Simulation summary

Calculations on Mn₃Cr(PO₄)₄ (Pm, #6) with r2SCAN+U yield a density of 3.67 g/cm³ and an energy above competing phases of 23 meV/atom. With r2SCAN (on a learned potential's structures, which DFT didn't relax again where its forces were small, with any size correction from that potential's own relaxations), we obtain for AgTaN2 (I-42d) a migration barrier for interstitial Cu along the easiest path of 0.921 eV. With DD-RSH-CAM with spin-orbit coupling, we obtain for Mg₃CdS₄ (Cmmm, #65) a theoretical band gap of 3.27 eV. Calculations on Mn₇Os₃ (P2₁, #4) with r2SCAN meta-GGA yield a bulk modulus of 142 GPa. With the study of doping limits (r2SCAN, against HSE06's band edges), we obtain for LaSbO₄ (lanthanum orthoantimonate) (P2₁/c, #14) a n-type doping limit below the conduction-band bottom of -0.21 eV. Calculations on YAg6Zn6 (Immm) with r2SCAN meta-GGA yield a density of 8.70 g/cm³, an energy above competing phases of 4 meV/atom, a cohesive energy of 2.49 eV/atom and a states at Fermi level of 0.35 per eV per atom. Calculations on NaCu₇Ga₈O₁₆ (P1, #1) with r2SCAN meta-GGA yield an electronic permittivity by r2SCAN of 5.02. With BEEF-vdW, on RPBE's structures, we obtain for Hf₂ZrN₂(0001) surface (R3̄m, #166) (slab: large) an adsorption energy of O by BEEF-vdW of -3.58 eV. With r2SCAN meta-GGA, we obtain for NaMg(SO4)F (C2/c) a shear modulus of 40 GPa and a Young's modulus of 99 GPa. Calculations on La₃ZrO (Pm3̄m, #221) with DFT (PBEsol) yield a formation energy of -1.09 eV/atom. With r2SCAN, against HSE06's band edges, we obtain for a Cr atom occupying a Cu lattice site in Ag₂CuPO₄ (P1, #1) a defect's donor level, below the conduction-band bottom of 0.29 eV, a defect's deepest level, from the nearer band edge of 0.68 eV, a peak of the defect's emission of 0.36 eV and a defect's classical barrier to capture of 0.06 eV. With r2SCAN meta-GGA, we obtain for the (010) surface of orthorhombic MgGeN2 (Pna21) a semilocal electron affinity of 2.61 eV and a semilocal ionisation energy of 5.93 eV. With r2SCAN+rVV10, we obtain for Y3SbTe2 (P-3m1) a formation energy of -1.53 eV/atom. Calculations on the (111̄) surface plane of SrWO₄ (strontium tungstate) (P2₁/c, #14) with r2SCAN+rVV10 yield a surface energy of 0.69 J/m2. Calculations on BiV₄₇N₂₄ (Cm, #8) with r2SCAN meta-GGA yield a shear modulus of 141 GPa and a Young's modulus of 361 GPa. Calculations on ErTa₃O₉ (P2₁/m, #11) with the study of doping limits (r2SCAN, against HSE06's band edges) yield a n-type doping limit below the conduction-band bottom of 0.45 eV and a p-type doping limit above the valence-band top of 2.22 eV. Calculations on NbNi₁₂Ga₃ (P4/mmm, #123) with r2SCAN meta-GGA yield a formation energy of -0.29 eV/atom. With r2SCAN+rVV10, we obtain for BaSnS2 (P21/c) a formation energy of -1.53 eV/atom. Calculations on wurtzite-stannite Cu₂CdSiS₄ with an optimally tuned hybrid (PBE-based) yield a tuned share of exact exchange at short range of 25.5 % and a spread of the Wannier function that it's tuned on of 3.96 Å². Calculations on NiRh₃Zn₄(103) surface (P4/mmm, #123) (NM calculation) with r2SCAN meta-GGA yield a work function of 4.63 eV. Calculations on Mo2SeS3 (P3m1) with HSE06 hybrid DFT yield a theoretical band gap of 1.16 eV. As measured, Mo2SeS3 (alloy, P63/mmc) has an optical gap of 1.79 eV (1 layer, photoluminescence). With r2SCAN meta-GGA, we obtain for the (001) surface plane of BaCrO₄ (barium chromate) (I4₁/a, #88) (NM calculation) an ionization potential of 6.93 eV. Calculations on the (10-10) surface of Sr2PdSn6 (P-3m1) with r2SCAN meta-GGA yield a work function of 3.16 eV. With r2SCAN meta-GGA, we obtain for V₄Pt₂CN (P3̄m1, #164) a shear modulus of 123 GPa and a Young's modulus of 318 GPa. Calculations on MgCd₄Te₅ (P3m1, #156) with r2SCAN+rVV10 yield a volume of 34.4 Å³/atom. With HSE06 hybrid DFT, we obtain for TiSnO4 (I41md) a theoretical band gap of 3.44 eV. Calculations on LaCoGe₂ (Cmcm, #63) with r2SCAN meta-GGA yield a bulk modulus of 93 GPa. Calculations on YPd₂Si (Pnma, #62) with r2SCAN meta-GGA yield a bulk modulus of 136 GPa. With r2SCAN meta-GGA, we obtain for Y16Rh15Sn (Fm-3m) a formation energy of -0.84 eV/atom. With r2SCAN meta-GGA, we obtain for Ca₂Cu₂HfS₅ (C2/m, #12) a bulk modulus of 65 GPa. Calculations on SrCu₃Al₅ (Pnma, #62) with r2SCAN meta-GGA yield a density of 4.55 g/cm³, an energy above competing phases of 41 meV/atom, a cohesive energy of 3.79 eV/atom and a states at Fermi level of 0.29 per eV per atom. With r2SCAN meta-GGA, we obtain for Ti₉O₂N₄ (P3̄c1, #165) a formation energy of -1.85 eV/atom.